{"compound": "ZrTiMn2Co2", "space_group": "Imm2, no. 44", "method": "r2SCAN meta-GGA", "remark": "doubtful: it includes the strain energy of another functional's geometry", "energy difference ΔE with respect to the P-4m2 ordered configuration [meV atom⁻¹]": 0.233}
{"compound": "stibnite antimony sulfide", "space_group": "Pnma, no. 62", "method": "GLLB-SC", "theoretical band gap [eV]": 2.21, "experimental value": "band gap 1.72 eV (stibnite)"}
{"compound": "B5PN2Sb2", "space_group": "Imm2, no. 44", "method": "HSE06 hybrid DFT", "average DOS within approximately ±0.2 eV of the Fermi level [states/eV per atom]": 0.023}
{"compound": "Mg3Zn3Se4Te2", "space_group": "P3m1", "method": "DFT (PBEsol)", "directional harmonic mean hole mass ⟨1/mh*⟩⁻¹ [mₑ]": 0.288}
{"compound": "Pd4Cd5", "space_group": "C2/m, no. 12", "method": "r2SCAN meta-GGA", "optical reflectivity at a wavelength of 589 nm [%]": 64.21, "n(589 nm)": 1.273, "k at 589 nm": 3.010, "n(193 nm)": 1.059, "k at 193 nm": 1.587}
{"compound": "Li2MgCdN2", "space_group": "R3m, no. 160", "system": "at the lattice parameters of Li2MgZnN2", "method": "DFT-LDA", "theoretical band gap [eV]": 0.99}
{"compound": "Cu2NCl", "space_group": "P-6m2, no. 187", "method": "rev-vdW-DF2", "theoretical band gap [eV]": 0.00}
{"compound": "Ni2CoSi", "space_group": "F-43m", "method": "HSE06 hybrid DFT", "single-crystal elastic constant C44 [GPa]": 116.8, "Poisson's ratio νH in the Hill approximation": 0.389}
{"compound": "Sc3Ni2Cd", "space_group": "P4/mmm, no. 123", "method": "HSEsol", "volume per atom [Å3/atom]": 17.3}
{"compound": "HgBe7S5Se3", "space_group": "P3m1, no. 156", "method": "WC", "volume per atom [Å3/atom]": 16.5}
{"compound": "K3TeO3F3", "space_group": "R3, no. 146", "method": "HSE06 hybrid DFT", "theoretical band gap [eV]": 4.73}
{"compound": "Sc2MnAgC", "space_group": "P4/mmm, no. 123", "method": "DFT-LDA", "remark": "not the ground state; doubtful", "single-crystal elastic constant C44 [GPa]": 53.07, "Poisson's ratio νH in the Hill approximation": 0.285, "vL (polycrystal) [km s⁻¹]": 6.406, "isotropic aggregate VS [km s⁻¹]": 3.515, "θD^el [K]": 477.1}
{"compound": "BeCN2", "space_group": "I-42d, no. 122", "system": "+0.75% (001) biaxial strain", "method": "HSE06 hybrid DFT", "volume per atom [Å3/atom]": 9.6}
{"compound": "WAu2", "space_group": "P6/mmm, no. 191", "method": "DFT (PBEsol)", "bulk modulus B [GPa]": 237}
{"compound": "Hg7Cu", "space_group": "Cmmm, no. 65", "method": "DFT (PBEsol)", "average DOS within approximately ±0.2 eV of the Fermi level [states/eV per atom]": 0.315}
{"compound": "Mn2RuIn", "space_group": "F-43m, no. 216", "method": "DFT (PBEsol)", "theoretical density [g/cm³]": 9.417, "average nearest-neighbour interatomic distance [angstrom]": 2.652, "a-axis length [angstrom]": 6.125, "average distance from the Ru site to its 8 nearest neighbors [angstrom]": 2.652}
{"compound": "SnPt2S4Se2", "space_group": "P3m1, no. 156", "system": "+0.75% (0001) biaxial strain", "method": "PET-MAD-S 1.6+D3(BJ) (machine-learned potential)", "volume per atom [Å3/atom]": 20.8}
{"compound": "Ni5Ge", "space_group": "C2/m", "method": "DFT (PBEsol)", "E_form [eV atom⁻¹]": -0.20}
{"compound": "CeInOSe2", "space_group": "P4/nmm, no. 129", "method": "MACE-MPA-0 (machine-learned potential)", "G_VRH [GPa]": 30.29, "aggregate Young's modulus Y (VRH) [GPa]": 78.06, "Poisson's ratio νH in the Hill approximation": 0.288, "vL (polycrystal) [km s⁻¹]": 3.998, "isotropic aggregate VS [km s⁻¹]": 2.181, "θD^el [K]": 257.0}
{"compound": "Ru2CuAl", "space_group": "P4/mmm", "method": "DFT-LDA", "average DOS within approximately ±0.2 eV of the Fermi level [states/eV per atom]": 0.793, "G_VRH [GPa]": 118.8, "aggregate Young's modulus Y (VRH) [GPa]": 307.8, "single-crystal elastic constant C11 [GPa]": 460.1, "single-crystal elastic constant C12 [GPa]": 84.52, "single-crystal elastic constant C13 [GPa]": 210.4}
{"compound": "Nb3Al", "space_group": "P4/mmm", "method": "HSE06 hybrid DFT", "remark": "doubtful: it includes the strain energy of another functional's geometry", "E_form [eV atom⁻¹]": -0.23, "experimental value": "Nb3Al (Pm-3n): formation enthalpy -77 kJ/mol, or -0.2 eV/atom (powder, 298 K, Knudsen effusion vapour pressure)"}
{"compound": "CoAg2Cu3Sn6", "space_group": "P3m1, no. 156", "method": "r2SCAN meta-GGA", "a-axis length [angstrom]": 4.136, "c [angstrom]": 15.95, "theoretical density [g/cm³]": 8.278, "average nearest-neighbour interatomic distance [angstrom]": 2.620}
{"compound": "A15 Mo3Pt", "system": "under an applied pressure of 5 GPa", "method": "EAM (force field)", "volume per atom [Å3/atom]": 15.7, "experimental value": "Mo3Pt (Pm-3n) at ambient pressure: volume 15.50 Å³/atom (diffraction)"}
{"compound": "Na3CrH6", "space_group": "C2/m, no. 12", "system": "-0.5% (001) biaxial strain", "method": "DFT-LDA", "conduction-band effective mass [mₑ]": 0.91}
{"compound": "VC", "space_group": "Cmcm", "method": "DFT (PBEsol)", "volume per atom [Å3/atom]": 8.2, "experimental value": "VC (Fm-3m): volume 9.14 Å³/atom (diffraction)"}
{"compound": "Ni3Pd", "space_group": "Imm2, no. 44", "method": "MACE-MPA-0 (machine-learned potential)", "volume per atom [Å3/atom]": 12.2}
{"compound": "Zr2FeGaC", "space_group": "P4/mmm, no. 123", "method": "HSE06 hybrid DFT", "remark": "not the ground state", "average DOS within approximately ±0.2 eV of the Fermi level [states/eV per atom]": 0.260, "spin polarization around the Fermi energy [%]": 43.20, "maximum spin magnetic moment on a single atom [Bohr magnetons]": 2.844}
{"compound": "Hg2ZnSTe2", "space_group": "I-4m2, no. 119", "method": "optPBE-vdW", "E_form [eV atom⁻¹]": -0.21}
{"compound": "Rb3MnO4", "space_group": "I-42m, no. 121", "method": "PBEsol+SOC", "maximum spin magnetic moment on a single atom [Bohr magnetons]": 1.578, "maximum absolute site-resolved orbital moment m_orb [Bohr magnetons]": 0.034}
{"compound": "Cs3Cl2Br", "space_group": "P-6m2, no. 187", "system": "+0.8% strain applied along the [0001] axis", "method": "PET-OMat-S (machine-learned potential)", "E_strained − E_unstrained [meV atom⁻¹]": 0.170, "uniaxial stress (+ tensile, − compressive) [GPa]": 0.153}
{"compound": "Sr2MnWO6", "space_group": "P2_1/c, no. 14", "method": "HSE06 hybrid DFT", "remark": "not the ground state", "E_form [eV atom⁻¹]": -2.61}
{"compound": "Cu3Sn2Sb", "space_group": "P4/mmm, no. 123", "method": "DFT-LDA", "volume per atom [Å3/atom]": 17.6}